Computed values

HSE06 run on Zn4SSe2Te (I-42m), -2% uniaxial strain along [001] finished: volume = 23.5 Å³/atom
WC run on Nb5C2N3 (P-6m2) finished: volume = 11.0 Å³/atom
SevenNet-0+D3(BJ) (machine-learned potential) run on Cs2ThCl4IBr (Cm) finished: volume = 36.7 Å³/atom
PBEsol run on InTlTeS4 (I-4) finished: volume = 26.0 Å³/atom
vdW-DF3-opt2 run on GaCdPdBa (R3m) finished: volume = 26.0 Å³/atom
SevenNet-l3i5 (machine-learned potential) run on Sc3YO8 (Cm), -0.8% biaxial strain in the (010) plane finished: volume = 11.4 Å³/atom
PBEsol run on RhZrSc4 (P4/mmm) finished: volume = 21.1 Å³/atom
OFR2 run on ULi3O4 (I4/mmm), +2% uniaxial strain along [100] finished: volume = 10.4 Å³/atom
PBEsol run on Al5CuTi2 (Cmmm) finished: volume = 14.8 Å³/atom
LDA+U run on BaMgC2O6 (R-3) finished: volume = 11.5 Å³/atom; vs expt.: BaMgC2O6 (R32): volume = 12.21 Å³/atom (diffraction)
HSE06 run on Y2AlSi2 (Immm), -1% biaxial strain in the (001) plane finished: volume = 20.0 Å³/atom; vs expt.: unstrained Y2AlSi2 (Immm): volume = 20.17 Å³/atom (diffraction)
HSE06+D3(BJ) run on ZrP2O6F2 (P-3m1), +2% biaxial strain in the (0001) plane finished: volume = 13.7 Å³/atom
r2SCAN run on GaYGe2 (P4/mmm) finished: volume = 19.6 Å³/atom
PBEsol run on RhCu2Ga (P4/mmm), +1% uniaxial strain along [110] finished: volume = 12.6 Å³/atom
r2SCAN run on Au4Tl4Se2TeS (Imm2) finished: volume = 30.0 Å³/atom
rMS-RPBEl run on ordered Ga0.4In0.6N (R3m) finished: volume = 14.2 Å³/atom
PET-OMat-S (machine-learned potential) run on TlAgI2 (I4/mcm) finished: volume = 35.6 Å³/atom; vs expt.: volume = 33.30 Å³/atom (diffraction)
PBEsol run on B3N2P (I-4m2) finished: volume = 7.6 Å³/atom
LDA run on IrBa (R-3m) finished: volume = 34.3 Å³/atom
PET-OMAD-S (machine-learned potential) run on MgRbH2F (P4/mmm), +1.5% uniaxial strain along [110] finished: volume = 13.7 Å³/atom
r2SCAN+rVV10 run on Co4Ti3Ni (Im-3m) finished: volume = 12.3 Å³/atom
HSE06 run on Rb2SBr6 (Fm-3m) finished: volume = 33.2 Å³/atom
optB88-vdW run on NiRuSi2 (P4mm) finished: volume = 12.7 Å³/atom
optB86b-vdW run on 2H-WS2 (P63/mmc), +1% uniaxial strain along [1-100] finished: volume = 18.1 Å³/atom; vs expt.: unstrained WS2 (P63/mmc): volume = 17.68 Å³/atom (diffraction)
PBEsol+D3(BJ) run on Al3GaLa (I4mm) finished: volume = 19.7 Å³/atom
N12 run on PdLaSi (P63/mmc) finished: volume = 21.4 Å³/atom
rVV10 run on 3R-NbS2 (R3m) finished: volume = 20.0 Å³/atom
r2SCAN run on ilmenite-type SnCaO3 finished: volume = 13.4 Å³/atom; vs expt.: volume = 13.29 Å³/atom (diffraction)
GFN1-xTB (tight binding) run on WZrS4 (P-6m2) (remark: doubtful: it relaxed to a cell whose proportions differ from the given one's by over 8%) finished: volume = 19.0 Å³/atom
r2SCAN run on Al3PdCo2 (P4/mmm) finished: volume = 12.3 Å³/atom
SevenNet-l3i5 (machine-learned potential) run on EuNiZnAl2 (Fmm2) finished: volume = 19.0 Å³/atom
MACE-MPA-0 (machine-learned potential) run on WAl2 (Cmcm) finished: volume = 14.5 Å³/atom